Calculated properties

* cubic CsVI3 [Pm-3m]: r2SCAN+rVV10 volume 37.4 Å³/atom; vs lab value: CsVI3 (P63/mmc): volume 38.72 Å³/atom (diffraction)
* KMgCl3 [Pm-3m]: r2SCAN+rVV10 volume 24.1 Å³/atom
* tetragonal Ba3TbHg3Tl [P4mm]: r2SCAN volume 33.3 Å³/atom
* tetragonal Bi2Zn5S8 [P-4m2]: r2SCAN+rVV10 volume 22.0 Å³/atom
* rhombohedral CaSb2Br2 [R-3m]: rev-vdW-DF2 volume 34.3 Å³/atom
* beta-GaAlO3: r2SCAN volume 9.8 Å³/atom
* cubic TaIrAl2 [Fm-3m]: r2SCAN volume 15.0 Å³/atom
* orthorhombic K3TaSe4 [Pnma]: r2SCAN+rVV10 volume 31.9 Å³/atom